First-principles data

Experimentally, BeSiN2 (Pna21) has a volume of 8.36 Å³/atom (diffraction). When chalcopyrite BeSiN2 (space group I-42d) is calculated with r2SCAN, the mean atomic volume is 8.3 A^3/atom.

When Be-doped GaP (10^17 cm⁻³) grown at 1000 °C with an anion share of 0.3 is calculated with HSE (33% exact exchange) defect energies in mass action (remark: an upper limit), the log₁₀(compensating charge density/cm⁻³) is 12.

In the lab, Ni1 S2 (Pa-3) shows a density of 4.435 g/cm³ (300 K). When Ni1 S2 (space group Pnnm) is calculated with r2SCAN, the density is 4.35 g cm⁻³, the decomposition energy ΔEd (compound minus competing phases) is 8 meV per atom and the cohesive energy Ec is 3.94 eV per atom.

When Ac1 I5 Ra1 (space group P2_1/m) is calculated with HSE06, the calculated lowest direct bandgap is 3.45 eV.

When K-doped Cu2O (10^18 cm⁻³) grown at 900 °C with an anion share of 0.4 is calculated with r2SCAN, the log₁₀(compensating charge density/cm⁻³) is 16.23.

We ran r2SCAN+rVV10 on the (121) face of B1 H2 (space group I4_1) (remark: may be polar) and found that its surface formation energy is 0.35 J/m².

We ran PBEsol on Si: the Si(001) surface with 1 B, 4 P and 1 H added, structure 8eb0b8 and found that its net change in energy since the start is -3.52 eV.

We ran r2SCAN+rVV10 on PbFCl-type CaBrF and found that its mean atomic volume is 19.8 A^3/atom.

We ran PBEsol on SiC: 4H-SiC with 2 C and 3 O added, in charge state −1, structure 308a7c and found that its net change in energy since the start is 2.06 eV.

When B1 Be2 H1 O4 (space group P2_1) is calculated with HSE06, the calculated band gap is 7.97 eV.

When Li1 Lu1 S2 (space group R-3m) is calculated with HSE06, the calculated lowest direct bandgap is 4.26 eV.

We ran HSE06+D3 on InTcO4(TeO3) (space group P-3) and found that its mean atomic volume is 16.2 A^3/atom.